According to LDA, CaCdS2O8 [Amm2] (-1.2% [100] uniaxial strain) (remark: doubtful) has a hole mass (harmonic mean over directions) of 2.916 m_e.
At the MACE-MPA-0 (machine-learned potential) level, Li6CaCl8 [Fm-3m] shows a bulk modulus of 30 GPa.
According to r²SCAN, tetragonal Ruddlesden-Popper Sr3Hf2O7 (+0.8% (001) biaxial strain) has an electron effective mass of 0.52 m_e.
At the HSE06@PBE level, ordered Ga0.75Al0.25P0.75As0.25 [Cm] (-1.5% [010] uniaxial strain) shows a theoretical smallest direct gap of 2.333 eV.
According to rigid-ion Morse (force field), SnSi2O6 [C2] (remark: doubtful: it relaxed to a cell whose proportions differ from the given one's by over 8%) has a volume of 15 Å³/atom.
At the CHGNet 0.3.0 (machine-learned potential) level, Sr3HfZrO7 [I4mm] (remark: without LO-TO splitting) shows a highest zone-center phonon of 676 cm-1.
At the HSE06@PBE level, Pb2HfSnO6 [P4/mmm] shows a theoretical band gap of 3.6 eV.
According to SevenNet-l3i5 (machine-learned potential), ScBi2AlO6 [R3] has a bulk modulus of 139 GPa.
According to PET-OMat-S (machine-learned potential), In3GaAl2N6 [P3m1] (-2.4% (11-20) biaxial strain) has an energy relative to the unstrained cell of 14.09 meV/atom and a mean in-plane stress, positive in tension of -6.931 GPa.
According to MEAM (force field), D022 VPd3 [I4/mmm] (+2.4% biaxial strain in the (001) plane) has a volume of 15 Å³/atom. Measurements on unstrained VPd3 (I4/mmm) find a volume of 14.34 Å³/atom (diffraction).
According to TASK, calcite-type nickel carbonate has a largest spin moment on one atom of 1.738 μB. Measurements on it find an ordered moment of 1.9 μB (for Ni, at 4.5 K, by neutron diffraction, on a powder).
According to r²SCAN, TiTaCo8Cu2 [R3m] (remark: doubtful) has a density of states within about 0.4 eV of the Fermi level of 0.913 states/eV per atom, a spin polarisation near the Fermi level of -53.37 % and a largest spin moment on one atom of 1.623 μB.
At the PET-OMat-S (machine-learned potential) level, a sheet of NbWTe4 (remark: without LO-TO splitting) shows a highest zone-center phonon of 257 cm-1.
According to PBE, fluorite-type cobalt disilicide (remark: without LO-TO splitting) has a highest zone-center phonon of 333 cm-1.
According to PBE+U, TiNF [F-43m] (on the lattice of HfNF) has a lowest optical phonon at the zone centre (negative if imaginary) of 166.1 cm⁻¹.
According to MACE-MPA-0 (machine-learned potential), α-quartz silica has an energy relative to the Cmcm structure of -1.11 meV/atom.
At the PET-OMat-S (machine-learned potential) level, wurtzite silicon carbide ((0001) in-plane biaxial strain of +1.5%, no out-of-plane cell relaxation) (remark: without LO-TO splitting) shows a highest zone-center phonon of 790 cm-1. Experimentally, unstrained SiC (3-layer polytype, F-43m) has a highest zone-centre phonon of 795 cm⁻¹ (Raman).
According to PBE0@PBE, ordered In0.5Ga0.5P0.5As0.5 [P3m1] ((11-20) in-plane biaxial strain of +1%, no out-of-plane cell relaxation) has a theoretical smallest direct gap of 1.581 eV.
At the r²SCAN level, In2PAs [P-4m2] (+3% uniaxial strain along [001]) shows a volume of 27 Å³/atom.
At the PBEsol level, PtZn [P63/mmc] shows a density of 13.09 g/cm³, a mean distance to the nearest neighbour of 2.554 Å, a lattice constant a of 3.741 Å, a lattice constant c of 5.452 Å and a mean distance from the Zn site to its 6 nearest neighbours of 2.554 Å.
At the r²SCAN level, B20 PtAl shows a melting point of 1666 K. In experiments on it, the melting point is 1827 K.
According to PET-OMAD-S (machine-learned potential), ordered Hg0.5Zn0.5Te [P3m1] (+0.75% (0001) biaxial strain) has an energy relative to the unstrained cell of 0.852 meV/atom and a mean in-plane stress, positive in tension of 0.581 GPa.
According to r²SCAN, Ni3Al2Sb2 [Cm] ([001], [010] shear strain component = +2.4%) has a density of states within about 0.2 eV of the Fermi level of 0.398 states/eV per atom.
According to PBE, Ag3Cu3Sn2 [R-3m] has a volume of 17 Å³/atom.
According to PBEsol, Ba2H3NO6 [P-62m] (+3.6% biaxial strain in the (0001) plane, other dimensions held) has a mean electronic relative permittivity of 2.866, a long-wavelength refractive index (mean over directions) of 1.693 and a birefringence (extraordinary less ordinary index) of -0.049. As measured, unstrained Ba2H3NO6 (P-62m) has a size of the birefringence of 0.08 (at 589.6 nm, retardation in a polarizing microscope).
At the r2SCAN+rVV10 level, ordered Mg0.5Cd0.5Ge0.5Si0.5O3 [R3] shows an electron effective mass of 0.32 m_e.
At the SevenNet-l3i5 (machine-learned potential) level, ordered In0.5Ga0.5Se [P4/ncc] (remark: doubtful: it includes the strain energy of another functional's geometry) shows a formation energy of -0.5 eV/atom.
According to LDA, ZrS (zirconium monosulfide) [P4/nmm] (-1.5% (001) biaxial strain) has a density of states within about 0.2 eV of the Fermi level of 0.658 states/eV per atom, an energy relative to the unstrained cell of 8.834 meV/atom and a mean in-plane stress, positive in tension of -5.386 GPa.
At the WC level, GaCuS2 [P3m1] shows a volume of 17 Å³/atom. In experiments on GaCuS2 (I-42d), the volume is 18.72 Å³/atom (diffraction).
According to PET-OMAD-S (machine-learned potential), LaAgO2 [R-3m] has a lowest optical phonon at the zone centre (negative if imaginary) of 84.28 cm⁻¹.
At the PET-OMat-S (machine-learned potential) level, Fe2PtNi [P2/m] (-1.5% (001) biaxial strain) shows a volume of 12 Å³/atom.
According to PBE, Ba2FeNbO6 (barium iron niobate) [P4/mmm] (spin-paired calculation) has a lattice constant a of 4.042 Å, a lattice constant c of 7.977 Å, a density of 6.616 g/cm³ and a mean distance to the nearest neighbour of 2.144 Å.